Calculated properties

## InTe (space group P-6m2)
r2SCANh results
theoretical lowest direct bandgap: 1.160 eV
expt.: InTe (I4/mcm): band gap = 0.22 eV (polycrystal, optical absorption)

## Cd2Pb2SeS3 (space group C2), on the lattice of Cd2Hg2SeS3
HISS results
theoretical lowest direct bandgap: 1.607 eV

## Ba$_2$NbSnO$_6$ (space group P4/mmm)
MACE-MPA-0 (machine-learned potential) results
remark: without LO-TO splitting
top zone-centre optical mode: 497 1/cm

## Cd$_2$SiS$_4$ (space group I$\bar{4}$2m), uniaxial [100] strain of +1%
r2SCAN results
theoretical band gap E$_g$: 2.6 eV

## K$_5$AuO$_2$S (space group P4/mmm)
PBEsol results
minimum optical phonon frequency ω$_{min}$ at the Γ point (imaginary modes negative): 48.94 1/cm

## K$_2$CdSnS$_4$ (space group I$\bar{4}$2m)
r2SCAN results
lattice parameter a: 7.802 Å
length of lattice vector c: 6.762 Å
ρ: 3.530 g/cc
mean nearest-neighbor separation: 2.660 Å
shortest Sn–neighbor distance in the first coordination shell: 2.418 Å
largest Sn–ligand distance in the first coordination shell: 2.418 Å
expt.: K2CdSnS4 (monoclinic): density = 3.209 g/cm³ (calculated from lattice parameters, X-ray)

## MgZr$_2$Rh (space group P4mm)
optB88-vdW results
average volume per atom: 20 Å³ per atom

## ordered Ga$_{0.8}$Al$_{0.2}$P$_{0.6}$As$_{0.4}$ (space group R3m), biaxial ε$_∥$ = +3%, (10$\bar{1}$0) plane
GFN1-xTB (tight binding) results
strain energy: 15.23 meV per atom
mean in-plane normal stress in the tension-positive convention: 3.437 GPa

## Cd2BeSeTe2 (space group Imm2)
optB88-vdW results
ΔH$_f$: -0.4 eV atom⁻¹

## PbSc$_2$RuO$_6$ (space group R3)
PBEsol results
bulk modulus B$_0$: 153 GPa

## Ti$_5$Mn$_3$Ge$_4$ (space group C2/m)
PBEsol results
mean Mn–neighbor distance (9 nearest neighbors): 2.567 Å
mean Ti–neighbor distance (9 nearest neighbors): 2.724 Å

## V$_2$NAs (space group P6$_3$/mmc)
r2SCAN results
ΔH$_f$: -0.8 eV atom⁻¹

## MoAl (space group Fd$\bar{3}$m)
PBEsol results
bulk modulus B$_0$: 196 GPa

## GeSi$_2$ (space group P3m1), uniaxial [0001] strain of +1.2%
r2SCAN results
theoretical band gap E$_g$: 0.7 eV

## BeZn$_2$S$_3$ (space group Imm2), pressure: 6 GPa
HSE06 results
theoretical band gap E$_g$: 4.0 eV

## WAlO$_4$ (space group Cmmm), uniaxial [001] strain of -3%
HSE06 results
theoretical band gap E$_g$: 0.0 eV

## Mn$_3$FeNi$_2$ (space group P4/mmm)
MEAM (force field) results
remark: doubtful: it relaxed to a cell whose proportions differ from the given one's by over 8%; without LO-TO splitting
top zone-centre optical mode: 302 1/cm

## SrMg$_5$Bi$_4$ (space group P$\bar{3}$m1)
PET-OMat-S+D3(BJ) (machine-learned potential) results
isotropic shear modulus μ (Hill approximation): 17.39 GPa
isotropic Young's modulus in the Voigt–Reuss–Hill (VRH) scheme: 45.48 GPa
elastic stiffness c11: 61.18 GPa
elastic stiffness c12: 34.51 GPa
elastic stiffness c13: 24.95 GPa
elastic stiffness c33: 63.77 GPa

## ordered GaTe$_{0.25}$S$_{0.75}$ (space group P3m1), ε$_{biax}$ = -2.25% in the (0001) plane, all other strains zero
HSE06+D3(BJ) results
theoretical band gap E$_g$: 0.5 eV

## BaCu$_2$O$_2$ (space group I4$_1$/amd)
LDA results
theoretical band gap E$_g$: 1.4 eV

## D022 NbPd$_3$, biaxial ε$_∥$ = -0.5%, (110) plane
HSE06 results
remark: without LO-TO splitting
top zone-centre optical mode: 220 1/cm

## Ir$_3$Ni$_3$Ge$_2$Si (space group P$\bar{6}$2m)
PBEsol results
elastic stiffness c33: 338.4 GPa
elastic stiffness c44: 91.59 GPa
Poisson's ratio ν$_H$ in the Hill approximation: 0.380
longitudinal wave speed c$_L$ in a polycrystal: 4.930 km/s
transverse sound velocity v$_t$ of the polycrystalline aggregate: 2.172 km/s
Debye temperature from elastic constants: 313.4 K

## ordered In$_{0.8}$Al$_{0.2}$P (space group Imm2)
LDA results
ΔH$_f$: -0.3 eV atom⁻¹

## CrFe$_5$Pd$_4$ (space group Cmmm)
PBEsol results
remark: doubtful: the cell and its end members may not have kept one structure
ΔE$_{mix}$ vs. I4/mmm Cr$_3$Pd$_2$ and I4/mmm Fe$_3$Pd$_2$: 15.00 meV per atom

## Ni$_2$InAuSn$_2$ (space group P$\bar{4}$m2), in the unit cell of Cu$_2$InAuSn$_2$
HISS results
density of states N(E) averaged over approximately E$_F$ ± 0.2 eV: 0.398 states/eV per atom

## Ge5Sn3C6 (space group Cm)
PBEsol results
average volume per atom: 16 Å³ per atom

## BeZn2Te3 (space group P3m1)
PBEsol results
minimum optical phonon frequency ω$_{min}$ at the Γ point (imaginary modes negative): 37.76 1/cm

## WPtGe (space group P4/nmm)
PET-OMat-S (machine-learned potential) results
elastic stiffness c44: 15.69 GPa
Poisson's ratio ν$_H$ in the Hill approximation: 0.342
longitudinal wave speed c$_L$ in a polycrystal: 3.180 km/s
transverse sound velocity v$_t$ of the polycrystalline aggregate: 1.560 km/s
Debye temperature from elastic constants: 202.8 K

## CdGe$_2$Sn$_3$Se$_6$ (space group C2/m)
PET-OMAD-S (machine-learned potential) results
average volume per atom: 24 Å³ per atom

## Rb$_2$PdF$_3$Cl (space group Amm2)
PET-MAD-S 1.6+D3(BJ) (machine-learned potential) results
average volume per atom: 22 Å³ per atom

## LiAg$_3$I$_4$ (space group I$\bar{4}$2m), biaxial ε$_∥$ = +3%, (001) plane
PBEsol+D3 results
strain energy: 1.557 meV per atom
mean in-plane normal stress in the tension-positive convention: 0.240 GPa

## CuSc$_3$As$_2$Te$_2$ (space group P$\bar{4}$m2)
SevenNet-l3i5 (machine-learned potential) results
bulk modulus B$_0$: 43 GPa